First-principles data

* As₄CaHfY₂ (P2/m, no. 10), substitutional La on the Ca site, 1 in 4: HSE06 DOS near EF (about ±0.4 eV) 0.111 states/eV per atom
* Mo₂Ta₃ (R3̄m, no. 166), neutral vacant Ta site (next to 6 Mo and 8 Ta), 35-atom cell: r2SCAN DOS near EF (about ±0.4 eV) 0.822 states/eV per atom
* KCu4S3 (P4/mmm), Y substituting for K, 1 in 4: HSE06 DOS near EF (about ±0.4 eV) 0.225 states/eV per atom
* Cu6InSi (Pmm2), neutral In vacancy, 32-atom cell: r2SCAN DOS near EF (about ±0.4 eV) 0.302 states/eV per atom
* Ir4Ag2Rh (Cmcm): rev-vdW-DF2 DOS near EF (about ±0.4 eV) 1.067 states/eV per atom
* AlGaIn₄Sb₆ (C2, no. 5), substitutional Sn on the In site (site 1 of 4), 12.5% Sn: PBEsol DOS near EF (about ±0.4 eV) 0.419 states/eV per atom
* Ga₂PdY (Cmcm, no. 63): LDA DOS near EF (about ±0.4 eV) 0.431 states/eV per atom
* iron monoaluminide (FeAl) (Pm3̄m, no. 221): AM05 DOS near EF (about ±0.4 eV) 1.181 states/eV per atom, spin polarization P close to the Fermi level -57.52 %, highest spin magnetic moment among all atomic sites 0.730 Bohr magnetons; vs observed: ordered moment = 0 μB (for Fe)